Pd6Ge2Si (P-62m) (+1.2% biaxial strain in the (0001) plane) was studied in PBE, where its lattice constant a equals 6.778 Å, its lattice constant c equals 3.426 Å, its density equals 9.890 g/cm³, its mean distance to the nearest neighbour equals 2.537 Å, its shortest distance from Si to its first shell of neighbours equals 2.454 Å and its longest distance from Si to its first shell of neighbours equals 2.642 Å. Within PET-OMat-S (machine-learned potential), NbTiGe2Si2 (C2) is found to have a shear modulus (Hill average) of 98.38 GPa, a Young's modulus (Hill average) of 238.9 GPa, a Poisson's ratio (Hill average) of 0.214, a longitudinal speed of sound in a polycrystal of 6.630 km/s, a transverse speed of sound in a polycrystal of 4.000 km/s and an elastic Debye temperature of 529.2 K. Within PBE0@PBE, β-silicon nitride is found to have a calculated band gap of 6.49 eV. Experiment gives Si3N4 (amorphous) a band gap of 5.0 eV (approximate value). Nb2LaKO6 (P4/mmm) was studied in MACE-MPA-0 (machine-learned potential), where its formation energy equals -2.82 eV/atom. Within LAK, Sn2CuAu (R3) is found to have a density of states within about 0.4 eV of the Fermi level of 0.320 states/eV per atom. ZnMnCd2Te4 (Cm) (ε_[100] = +3%, uniaxial) was studied in rSCAN, where its net magnetic moment equals 0.62 μB/atom. Within rev-vdW-DF2, chromium sulfide bromide (CrSBr) (Pmmn) (ε_[001] = -1.6%, uniaxial) is found to have a volume of 21.8 Å³/atom. Within PBE0@PBE, a sheet of germanium phosphide (GeP) (-0.5% in-plane biaxial strain) is found to have a calculated smallest direct gap of 3.251 eV. Within PET-OMAD-S (machine-learned potential), polar orthorhombic zirconium dioxide ((001) biaxial strain, ε = -0.5%) is found to have a volume of 11.1 Å³/atom. In the lab, unstrained ZrO2 (Pca21) shows a volume of 11.28 Å³/atom (diffraction). Within HSE06@PBE, hydrogen chloride (HCl) (I4mm) is found to have a calculated smallest direct gap of 6.744 eV. Within mBJ, SnZn2SiO6 (R3) is found to have a calculated band gap of 4.32 eV. BiAu3 (Pmmn) was studied in PBE, where its density of states within about 0.2 eV of the Fermi level equals 0.433 states/eV per atom. Within PBEsol, SnPbK2O3 (C2) ((001) biaxial strain, ε = -1%) is found to have an energy relative to the unstrained cell of 0.937 meV/atom and a mean in-plane stress, positive in tension of -0.560 GPa. Within PBEsol, NbTaO5 (P2/m) is found to have a calculated band gap of 1.81 eV. Within r2SCAN, GaTiLa2O6 (P4/mmm) is found to have a net magnetic moment of 0.07 μB/atom. Within PBE+D3, ZIS (ZnIn2S4) (I-4) is found to have an elastic constant C13 of 31.13 GPa, an elastic constant C33 of 57.23 GPa, an elastic constant C44 of 29.96 GPa, a Poisson's ratio (Hill average) of 0.278, a longitudinal speed of sound in a polycrystal of 4.043 km/s and a transverse speed of sound in a polycrystal of 2.241 km/s. TaTiSr2O6 (P4/mmm) (shear strain of +1.5% between the [110] and [001] directions) was studied in PBE, where its calculated band gap equals 0.00 eV. Within LDA, Ni2CoPtSi2 (P3m1) (at the lattice parameters of PtPdNi2Si2) is found to have a mean distance to the nearest neighbour of 2.336 Å and a mean distance from the Co site to its 10 nearest neighbours of 2.541 Å. Within revPBE, Ni3Pd2 (C2/m) (non-spin-polarized) (remark: doubtful) is found to have a density of states within about 0.4 eV of the Fermi level of 2.026 states/eV per atom. VS2 (R3m) was studied in PBE+D3(BJ), where its formation energy equals -0.99 eV/atom. W2MoO9 (P-3m1) (+3% biaxial strain in the (0001) plane, other dimensions held) was studied in PBE, where its mean in-plane stress, positive in tension equals 12.94 GPa. Within PET-OMAD-S (machine-learned potential), InAlSb2 (P-4m2) (ε_[001] = +0.75%, uniaxial) is found to have a volume of 31.8 Å³/atom. Within SevenNet-0 (machine-learned potential), Li2SbNbO6 (R3) is found to have a volume of 10.9 Å³/atom. Within PBEsol, Ca3TaCAs2 (P-6m2) is found to have a volume of 22.2 Å³/atom.